First-principles data

Compound	Space group	Case	Method	Result	lab value
LiLaSiO4	Cc	-	r2SCAN	volume 12 Å³/atom	-
TiNb3S6	P6322	-	r2SCAN	density 4.73 g/cm³; cohesive energy 5.64 eV/atom; states at Fermi level 0.033 per eV per atom	-
CoSe (cobalt selenide)	#164	double counting: fixed, kelvin: 600	PBEsol+DMFT at 600 K with a fixed double counting	magnetic ions' share of the states at the poorer edge of the gap by DMFT, taken as 0 if there is no gap or a wide band sets it 0.0 %	-
Hf-Nb-Os compound Hf3NbOs4	#139	-	r2SCAN	magnetic moment 0.0 μB/atom	-
Ir3Se2I5	P-1	-	r2SCAN+D4	volume 29 Å³/atom	-
Mn-Co compound MnCo	#123	-	PBE	formation energy -0.1 eV/atom	-
YIr4B4 (yttrium iridium boride)	#86	-	PBE	magnetic moment 0.0 μB/atom	-
Fe3Si2O8	#14	-	r2SCAN	largest atomic moment 3.79 μB; magnetisation 0.00 T; lead of parallel spins over the best other order -83 meV per magnetic atom	-
RbCuSb2Te4	#11	-	r2SCAN+rVV10	density 5.73 g/cm³; energy above competing phases 49 meV/atom; cohesive energy 2.88 eV/atom	-
KAg2AsO4	I-42m	-	PBE	volume 16 Å³/atom	volume 15.42 Å³/atom (293 K, diffraction)
NiGe(BO3)2	R-3	-	r2SCAN+U	shear modulus 111 GPa; Young's modulus 280 GPa	-
Sr2P2Se6	P21/c	-	HSEsol	volume 26 Å³/atom	volume 26.68 Å³/atom (diffraction)
Cs2CaGeBr6	#225	-	r2SCAN	volume 36 Å³/atom	-
HBO2	#9	-	r2SCAN+rVV10	density 2.70 g/cm³; energy above competing phases 47 meV/atom; cohesive energy 5.57 eV/atom	HBO2 (metaborite, cubic, P-43n): density 2.47 g/cm³
bonacinaite (ScAsO4·2H2O)	-	-	DD-r2SCANH with spin-orbit coupling	excess of the least direct gap over the band gap by DD-r2SCANH 0.00 eV	-
Hg2AuTe2I	#5	-	HSE06	calculated band gap 2.2 eV	-